Computed values

Crystal & Space group & Functional & Remark & Result & experiment \\
\hline
tetragonal Na2MnGe2Se6 & I4/mcm & RPBE & in its own antiferromagnetic order & magnetic moment per atom 0.00 μB per atom & - \\
cubic Sc2O3 & Ia-3 & PBE & - & stiffness matrix element C33 266 GPa; stiffness matrix element C44 84.3 GPa; stiffness matrix element C66 84.3 GPa & - \\
monoclinic dicopper tin trisulfide & - & PBE0 & - & computed min. direct gap 1.42 eV & - \\
A15 trivanadium silicide & - & BLYP & - & modulus of elasticity in shear (isotropic) 32.4 GPa; orientation-averaged Young's modulus 91.7 GPa; Poisson's ratio of a randomly oriented polycrystal 0.414; stiffness matrix element C11 199 GPa; stiffness matrix element C12 166 GPa; stiffness matrix element C13 166 GPa & Young's modulus 213 GPa (ultrasonic), Poisson's ratio 0.298, C11 233.6 GPa (single crystal, 77 K, ultrasonic), C12 120.9 GPa (A15, single crystal, 298 K) \\
cubic LaFe4Sb12 & Im-3 & RPBE & - & longitudinal sound velocity 4.48 km s⁻¹; transverse sound velocity 2.67 km s⁻¹; Debye temperature θD 306 K & longitudinal speed of sound 4.6 km/s (skutterudite, 298 K, 99% dense), transverse speed of sound 2.71 km/s (skutterudite, 298 K, 99% dense), Debye temperature 315 K (skutterudite, 298 K, from elastic constants, 99% dense) \\
rhombohedral LN & R3c & rev-vdW-DF2 & - & modulus of elasticity in shear (isotropic) 65.5 GPa; orientation-averaged Young's modulus 165 GPa; Poisson's ratio of a randomly oriented polycrystal 0.259; stiffness matrix element C11 200 GPa; stiffness matrix element C12 62.1 GPa; stiffness matrix element C13 68.3 GPa & shear modulus 68 GPa, Young's modulus 170 GPa, Poisson's ratio 0.261 (trigonal, single crystal, 298 K, Hill average of single-crystal constants, adiabatic, ultrasonic pulse), C11 198 GPa (single crystal, constant electric field, ultrasonic velocity), C12 53 GPa (single crystal), C13 74.9 GPa (single crystal, congruent composition) \\
CsTbCdSe3 & Cmcm & HSE06 & - & formation energy -1.55 eV/atom & - \\
beta-SrCN2 & R-3m & HSE06+D3 & - & computed electronic band gap 4.44 eV & - \\
monoclinic MnSiO3 (manganese metasilicate) & P21/c & r²SCAN+rVV10 & - & bulk modulus 89 GPa & bulk modulus 102 GPa (clinopyroxene P21/c) \\
tetragonal RuIn3 & P42/mnm & r²SCAN0 & - & V/N 22.0 Å^3/atom & - \\
Mn3O4 & I41/amd & r²SCAN+D3 & D3 may have made this false; the highest polar mode's & ωTO(Γ) 595 cm^-1 & - \\
B2 YAu & Pm-3m & MACE-MPA-0 (a learned potential that was trained on PBE), at its own relaxed structure and not DFT's & - & V/N 23.5 Å^3/atom & volume 22.54 Å³/atom (diffraction) \\
melilite-type Ca2ZnSi2O7 & - & r2SCAN & of the electrons alone, at long wavelengths & real part of the refractive index 1.70; optical anisotropy Δn 0.00967 & refractive index 1.657 (at 589 nm, along c) \\
RbInS2 & C2/c & HSE06+D3 & - & formation energy -1.14 eV/atom & - \\
ammonium chloride phase III & - & B3LYP & - & stiffness matrix element C33 42.6 GPa; stiffness matrix element C44 7.9 GPa; stiffness matrix element C66 7.9 GPa & - \\
antifluorite magnesium plumbide & - & HSE06 & - & Debye temperature θD 268 K & Debye temperature 244 K (300 K) \\
monoclinic Cs2ZnGe3S8 & P21/c & LAK & it relaxed far from the starting structure & V/N 28.9 Å^3/atom & volume 27.55 Å³/atom (293 K, diffraction) \\
LaV2Al20 & Fd-3m & BEEF-vdW & - & magnetic moment per atom 0.00 μB per atom & - \\
zinc-blende aluminium phosphide & F-43m & rev-vdW-DF2 & - & longitudinal sound velocity 7.96 km s⁻¹; transverse sound velocity 4.50 km s⁻¹; Debye temperature θD 538 K & Debye temperature 687 K (300 K) \\
Ni2NbSn & Fm-3m & LDA & - & longitudinal sound velocity 5.18 km s⁻¹; transverse sound velocity 2.07 km s⁻¹; Debye temperature θD 277 K & Debye temperature 206 K (Heusler) \\
hexagonal Ni2Mo3O8 & P63mc & HSE06+D3 & D3 may have made this false & V/N 10.6 Å^3/atom & - \\
ceria (cerium(IV) oxide) & - & r²SCAN+D4 & - & bulk modulus 194 GPa & bulk modulus 202 GPa (cubic fluorite, high-pressure powder XRD) \\
B1 silver(I) chloride & - & PBE & - & ε∞ 4.98 & electronic permittivity 4 (table mostly at 300 K) \\
Magnéli phase V5O9 & - & revPBE+D3 & - & magnetic moment per atom 0.50 μB per atom & - \\